First-principles data

[DFT (r2SCAN)] K4FeTe3 (Cc): computed band gap = 1.14 eV
[r2SCAN+rVV10] Fr3SbTe4 (I-43m): computed band gap = 1.06 eV
[hybrid DFT (HSE06)] Li2O (Fm-3m): computed band gap = 6.65 eV; vs experiment: optical gap = 6.6 eV (optical absorption)
[r2SCAN+U] BaCr2RuO6 (Ama2, No. 40): computed band gap = 0.39 eV
[DFT (r2SCAN)] Ba2NiRuTe6 (P-1): computed band gap = 0.00 eV
[r2SCAN+rVV10] Ni3SnTe4 (R3m): computed band gap = 0.00 eV
[DFT (r2SCAN)] HoNiPb5 (P21/m, No. 11) (remark: 4f levels left out): computed band gap = 0.00 eV
[r2SCAN+rVV10] SbB2O3F3 (P-1, No. 2): computed band gap = 5.26 eV
[hybrid DFT (HSE06)] NaLi2Ti3H3F18 (P1, No. 1): computed band gap = 6.70 eV
[r2SCAN+rVV10] Ba6Si2OS (C2/m): computed band gap = 0.00 eV
[r2SCAN+U] SrCeMnCrO6 (Pc, No. 7): computed band gap = 0.85 eV
[hybrid DFT (HSE06)] beryllium silicon nitride (BeSiN2) (P3m1, No. 156): computed band gap = 4.97 eV
[hybrid DFT (HSE06)] Na3ZnMn2FeSc3O10 (Cm): computed band gap = 1.60 eV
[HSE06 with spin-orbit coupling] PoTeSe (P-3m1, No. 164): computed band gap = 0.00 eV
[hybrid DFT (HSE06)] GeReO4 (P21/c): computed band gap = 2.01 eV
[r2SCAN+U] La3TiO6 (P-1): computed band gap = 0.86 eV
[r2SCAN+rVV10] Cu3In2Sb4 (C2/m, No. 12): computed band gap = 0.00 eV
[DFT (r2SCAN)] Mg3Ru2In5 (P21, No. 4): computed band gap = 0.00 eV
[DFT (r2SCAN)] LaY2GaO6 (Ibca, No. 73): computed band gap = 3.55 eV
[DFT (r2SCAN)] PdSi6 (C2/m, No. 12): computed band gap = 0.00 eV
[HSE06 with spin-orbit coupling] HgCd3Te4 (P-43m, No. 215): computed band gap = 0.82 eV; vs experiment: Cd0.75Hg0.25Te (alloy, F-43m): optical gap = 1.03 eV (film, electrodeposited, annealed at 300 C, optical absorption)
[DD-r2SCANH with spin-orbit coupling] Ag3VO4 (C2/c): computed band gap = 2.43 eV
[hybrid DFT (HSE06)] Zn3In4Te9 (C2): computed band gap = 1.64 eV
[GW (G₀W₀@r2SCAN)] Li6ZnV3O3H6F23 (P3): computed band gap = 7.29 eV